Calculated properties

Within r²SCAN+U, monoclinic cobalt tantalate [C2/c] is found to have a ferromagnetic stabilization energy at fixed geometry of -0.1 meV per magnetic atom, a change in ferromagnetic stabilization energy per 1% increase in volume of 0.02 meV per magnetic atom, a relative volume excess of the ferromagnetic state over the antiparallel spin state of 0.00 % and a ferromagnetic moment size normalised to that in the antiparallel configuration of 1.00.
tetragonal Cu2ZnWO5 (copper zinc tungsten oxide) [P4/n] was studied in r²SCAN, where its net magnetization equals 0.00 μB per atom.
Within r²SCAN+U, monoclinic lithium iron silicate [P21/m] is found to have a V/N of 9.5 Å^3/atom. Measurements on Li2FeSiO4 (Pmn21) find a volume of 10.44 Å³/atom (diffraction).
monoclinic K3Li7Be10P10 (potassium lithium beryllium phosphide) [Pm] was studied in r²SCAN+rVV10, where its net magnetization equals 0.00 μB per atom.
Within HSE06, Rb3(OH)3·2H2O [Pm] is found to have a computed bandgap energy of 5.47 eV.
Within r²SCAN, monoclinic Pd4BiSb12 (palladium bismuth antimonide) [P21] is found to have a ρ_calc of 7.82 g cm⁻³, an energy above the convex hull of competing phases of 49 meV atom⁻¹, a cohesive energy E_c of 3.09 eV per atom and a total density of states (TDOS) at E_F of 0.30 per eV per atom.
Within r²SCAN+U, orthorhombic manganese oxyhydroxide [Pmn21] is found to have a current spin polarization along the optimal direction of 0.0 %, a maximum altermagnetic splitting ΔE_max of 0.00 eV, a mean altermagnetic band splitting of 0.000 eV and an energy of the lowest non-altermagnetic order relative to the lowest altermagnetic order of -30.6 meV per magnetic atom.
TmTe3 [Cmcm] was studied in PBE (remark: 4f moments left out), where its net magnetization equals 0.00 μB per atom.
Within HSE06, BeB2O4 [Pna21] is found to have an enthalpy of formation of -2.59 eV per atom.
tetragonal Fe3Ni4As4 (iron nickel arsenide) [P4mm] was studied in r²SCAN, where its ρ_calc equals 7.69 g cm⁻³, its energy above the convex hull of competing phases equals 78 meV atom⁻¹, its cohesive energy E_c equals 4.15 eV per atom and its total density of states (TDOS) at E_F equals 0.53 per eV per atom.
Within r²SCAN, tetragonal SrBe(CN2)2 [I4/mcm] is found to have an enthalpy of formation of -0.76 eV per atom.
Within r²SCAN+U+rVV10, monoclinic TlCrCl3 (thallium chromium chloride) [Cc] is found to have a maximum altermagnetic splitting ΔE_max of 0.21 eV, a mean altermagnetic band splitting of 0.066 eV and an energy of the lowest non-altermagnetic order relative to the lowest altermagnetic order of 17.4 meV per magnetic atom.